Calculated properties

ordered In0.5Ga0.5BN2 in I-42m, No. 121, neutral point defect V_B, 32-atom simulation cell by HSE06 → calculated largest gap near E_F 2.058 eV, calculated E_LUMO − E_HOMO 0.000 eV
CrB-type SiY, (001) face, 11.4 Å thick by r²SCAN → work function Φ 3.14 eV
Al2OTi6 in P-3m1, No. 164, (10-10) face, 9.9 Å thick by LDA → work function Φ 4.25 eV
Au4HfSc in C2/m, No. 12, (010) face, 8.8 Å thick by optB88-vdW (remark: doubtful: it includes the strain energy of another functional's geometry) → E_surf 2.01 J/m2
Hf3Mg5 in P4/mmm, No. 123 by PBEsol → frequency of the lowest Γ-point optical mode (negative values denote imaginary frequencies) 61.93 cm^-1
HfMnO4 in P2/c, No. 13, (010) face, 5.1 Å thick by HISS (remark: not the ground state) → highest spin magnetic moment among all atomic sites 2.646 μB
ordered Hf0.2Ti0.8N in Immm, No. 71 by PET-OMat-S (machine-learned potential) → VRH shear modulus G 150.7 GPa, aggregate Young's modulus Y (VRH) 379.4 GPa, Poisson's ratio (Voigt–Reuss–Hill average) 0.259, polycrystalline longitudinal elastic wave velocity v_l 8.000 km s⁻¹, S-wave velocity of the polycrystalline material 4.562 km s⁻¹, elastic Debye temperature θ_D 698.5 K [measured: Hf0.2Ti0.8N (alloy, Fm-3m): Young's modulus = 447 GPa (film, Berkovich nanoindentation)]
MoNTi in P4/nmm, No. 129 by r²SCAN → bulk modulus K 260 GPa
β-O7Si2Y2 in C2/m, No. 12, point defect Ru_Si, doped with 16.7% ruthenium by r²SCAN (remark: doubtful) → calculated largest gap near E_F 2.059 eV
CdMg4O5 in I-4 by PBEsol → median optical excitation energy 7.797 eV
RuPt8 in I4/mmm by HISS → calculated E_gap 0.00 eV
CuMnTe2 in P-4m2 by rev-vdW-DF2 → electronic DOS in a window of about ±0.4 eV centered on the Fermi energy 0.447 states/eV per atom, spin polarization around the Fermi energy 71.88 %, highest spin magnetic moment among all atomic sites 3.899 μB
MgSn5 in P-62m, No. 189 by rev-vdW-DF2 (remark: doubtful: it includes the strain energy of another functional's geometry) → formation energy per atom 0.10 eV per atom
KCO2H in Cmcm, No. 63, (010) face, 10.2 Å thick by PBEsol → electron affinity χ 2.45 eV
Hf2InN in R3m, No. 160, neutral point defect N_i, relative to the pure elements, supercell of 28 atoms by PBEsol → E_form 0.14 eV
ZrNiB4 in Cmmm, (110) surface, 11.2 Å film by PBEsol → E_surf 3.39 J/m2
LiHFeAsO5 in P-1 by r2SCAN+rVV10 (remark: not the ground state) → highest spin magnetic moment among all atomic sites 4.137 μB
Zn6S5Te in R3, neutral Zn vacancy (site 2 of 4), 24-atom cell by r²SCAN → average displacement of first-nearest-neighbor atoms away from the defect site -0.101 Å, maximum atomic displacement in the host lattice 0.381 Å
Cu2HgSe2SiTe2 in Fmm2, No. 42 by PBEsol → atomic volume 24.7 Å³/atom
AgIn4La5 in P4/mmm, No. 123, (110) face, 10.4 Å thick by r2SCAN+SOC → work function Φ 2.85 eV
CuRhS4Si in Imma, No. 74, point defect Pb_Rh, 1 out of 4 by LDA (remark: doubtful: it includes the strain energy of another functional's geometry) → substitution energy 2.91 eV
Th3P4-type As4Pa3, neutral point defect V_As, supercell of 28 atoms, under arsenic-rich conditions by SevenNet-0 (machine-learned potential) → E_form 2.41 eV
stannite CdCu2GeSe4, point defect Al_Ge, 1 out of 4 by PBEsol → calculated largest gap near E_F 0.256 eV, calculated E_LUMO − E_HOMO 0.000 eV [measured: undoped CdCu2GeSe4 (I-42m): band gap = 1.14 eV (powder, external quantum efficiency edge)]
YIr4Ga6, (001) film, about 9 Å thick (on the ordered crystal's own axes), with Cd for the outermost Ga by r²SCAN → calculated E_gap 0.00 eV
Pt3Sn in P6_3/mmc, No. 194, (10-10) face, 9.8 Å thick by MS-PBEl (remark: doubtful: it includes the strain energy of another functional's geometry) → E_surf 1.21 J/m2
Ti4VAl2C3 in R-3m by PBEsol → electronic DOS in a window of about ±0.4 eV centered on the Fermi energy 0.372 states/eV per atom
Mn2SiW in Fm-3m, No. 225 by WC (remark: doubtful: it includes the strain energy of another functional's geometry) → formation energy per atom -0.32 eV per atom
AuIn8 in I4/mmm by PBEsol (remark: without LO-TO splitting) → ω_max(Γ) 117 cm^-1
CaSnZn in Pnma, No. 62, (001) face, 7.9 Å thick by PBEsol → electronic DOS in a window of about ±0.2 eV centered on the Fermi energy 0.280 states/eV per atom
MgPb4Se5 in C2/m by r2SCAN+rVV10+SOC (remark: doubtful: it includes the strain energy of another functional's geometry) → formation energy per atom -0.72 eV per atom
Si4Sr5 in C2/m, No. 12, (010) face, 7.2 Å thick by r²SCAN → E_surf 0.93 J/m2
Cs2Sn2O3 in R-3m, neutral Sn vacancy, 28-atom cell by r²SCAN → average displacement of first-nearest-neighbor atoms away from the defect site 0.360 Å, maximum atomic displacement in the host lattice 0.434 Å